Computed values

alpha-elemental tin by DFT-r2SCAN => mean atomic volume 35.4 Å³ per atom [measured: volume = 34.19 Å³/atom (diffraction)]